First-principles data

| Formula | Symmetry | System | Method | Calculated band gap [eV] | lab value |
|---|---|---|---|---|---|
| AlGa5Te6 | Cm | - | HSE06+D3(BJ) | 0.66 | - |
| wurtzite-derived N3SbZn2 | - | - | hybrid DFT (HSE06) | 1.58 | N3SbZn2 (alloy, P63mc): band gap 1.55 eV (film, 4.25 K, near-band-edge photoluminescence) |
| Rh2Ni3 | R-3m | (0001) surface, 10.3 Å film | DFT (PBEsol) | 0.00 | - |
| As2Co2La | I4/mmm | (101) surface plane, 11.2 Å film | DFT (PBEsol) | 0.00 | - |
| HfTeSe4 | P2/m | sheet, 4 layers | DFT (LDA) | 0.82 | - |
| HfNNb | P4/nmm | - | hybrid DFT (HSE06) | 0.00 | - |
| GeMoSi | P4/nmm | (100) surface plane, 3.4 Å film | DFT (r2SCAN) | 0.00 | - |
| Ta2RuRhGaAl | Amm2 | - | optB88-vdW | 0.00 | - |